{"compound": "WMoSe4", "system": "neutral W vacancy in a sheet, 36-atom cell, from the pure elements", "method": "DFT-PBEsol", "formation energy [eV]": 5.87}
{"compound": "monoclinic AlGaS₃(0 0 1) surface", "space_group": "#12", "system": "slab thickness = 6.9 Å", "method": "DFT (LDA)", "computed band gap [eV]": 1.67}
{"compound": "rhombohedral GeSi₃", "space_group": "#160", "method": "DFT-PBEsol", "computed smallest direct gap [eV]": 0.964}
{"compound": "trigonal AlCuCo(112̄0) surface", "space_group": "#156", "system": "slab thickness = 6.7 Å", "method": "MACE-MPA-0 (machine-learned potential)", "surface energy [J/m2]": 1.50}
{"compound": "diamond-cubic Ge", "space_group": "Fd-3m", "system": "(311) surface, 7.0 Å film, hydrogen-capped", "method": "DFT-PBE", "surface energy relative to the bulk and H2 molecules [J/m²]": 0.515}
{"compound": "monoclinic Ge₃Si₃N₈", "space_group": "#6", "system": "C-for-N substitution (CN) (site 3 of 8), substituted fraction x = 1/16", "method": "DFT (LDA)", "substitution energy [eV]": 3.63}
{"compound": "trigonal Sn₂CdAu(101̄0) surface", "space_group": "#164", "system": "slab thickness = 15.6 Å", "method": "WC", "remark": "doubtful: it includes the strain energy of another functional's geometry", "surface energy [J/m2]": 0.59}
{"compound": "3R-MoSe2", "space_group": "R3m", "system": "sheet, 3 layers", "method": "PBE+D3(BJ)", "mean distance to the nearest neighbour [Å]": 2.527, "height between the outermost atoms [Å]": 16.05, "mean spacing of the layers [Å]": 6.349}
{"compound": "tetragonal InSc₂N₃", "space_group": "#139", "method": "DFT-PBE", "bulk modulus [GPa]": 184}
{"compound": "L12 NbZn3", "space_group": "Pm-3m", "system": "(111) surface, 9.1 Å film", "method": "DFT-r2SCAN", "density of states within about 0.2 eV of the Fermi level [states/eV per atom]": 0.616}
{"compound": "diarsenic tritelluride (As₂Te₃)", "system": "neutral Te-on-As antisite (TeAs) in a sheet, 30-atom supercell", "method": "DFT-PBEsol", "remark": "doubtful: it relaxed to a cell whose proportions differ from the given one's by over 8%", "ionization energy [eV]": 4.42}
{"compound": "TaWMo", "space_group": "Fmm2", "system": "(010) surface, 9.2 Å film", "method": "DFT-PBEsol", "density of states within about 0.2 eV of the Fermi level [states/eV per atom]": 0.739}
{"compound": "monoclinic TeSe(1 0 0) surface", "space_group": "#5", "system": "slab thickness = 11.1 Å", "method": "MS2", "computed band gap [eV]": 0.00, "experimental value": "bulk Se0.5Te0.5 (alloy, P3121): optical gap 0.75 eV (approximate, nominal composition, optical absorption)"}
{"compound": "orthorhombic diindium pentatelluride (In₂Te₅)", "space_group": "#36", "method": "PBE+D3(BJ)", "volume [Å³/atom]": 33.5, "experimental value": "In2Te5 (C2/c): volume 35.19 Å³/atom (diffraction)"}
{"compound": "monoclinic cobalt diantimonide(0 0 1) surface", "space_group": "#14", "system": "slab thickness = 8.6 Å", "method": "DFT-r2SCAN", "work function [eV]": 4.57}
{"compound": "monoclinic ZrHfH₄(0 1 0) surface", "space_group": "#12", "system": "slab thickness = 7.0 Å", "method": "DFT-PBE", "surface energy [J/m2]": 1.80}
{"compound": "TiAsCl", "system": "neutral Cl vacancy in a sheet, 36-atom cell", "method": "DFT-PBEsol", "remark": "doubtful: the moment doesn't fit the electron count, so bands are partly filled on this k-mesh", "net spin moment of the cell [μB]": 0.504, "largest spin moment on one atom [μB]": 0.045}
{"compound": "Sb4As3Br3", "space_group": "C2/m", "method": "PBE+D3(BJ)", "volume [Å³/atom]": 27.7}
{"compound": "trigonal ZrHfN₂", "space_group": "#164", "system": "vanadium-for-Hf substitution, substituted fraction x = 1/8", "method": "PET-MAD-S 1.6 (machine-learned potential)", "substitution energy [eV]": 1.82}
{"compound": "trigonal B₂CTe", "space_group": "#156", "method": "vdW-DF2", "density of states within about 0.2 eV of the Fermi level [states/eV per atom]": 0.196, "mean Fermi velocity [10⁵ m/s]": 5.841}
{"compound": "C38-type manganese aluminum germanide(1 0 0) surface", "system": "slab thickness = 9.6 Å", "method": "DFT-PBEsol", "work function [eV]": 4.63}
{"compound": "orthorhombic TiZrSi₂(0 1 0) surface", "space_group": "#31", "system": "slab thickness = 20.3 Å", "method": "DFT-PBE", "computed band gap [eV]": 0.00}
{"compound": "monoclinic In₂Bi₂As₃Br₃", "space_group": "#8", "method": "PET-OMAD-S+D3(BJ) (machine-learned potential)", "bulk modulus [GPa]": 36}
{"compound": "monoclinic YLa₅O₉", "space_group": "#8", "system": "neutral vacant La site (VLa) (site 1 of 5), 45-atom supercell", "method": "DFT-PBEsol", "computed widest gap near the Fermi level [eV]": 3.908, "computed gap between filled and empty levels [eV]": 0.000}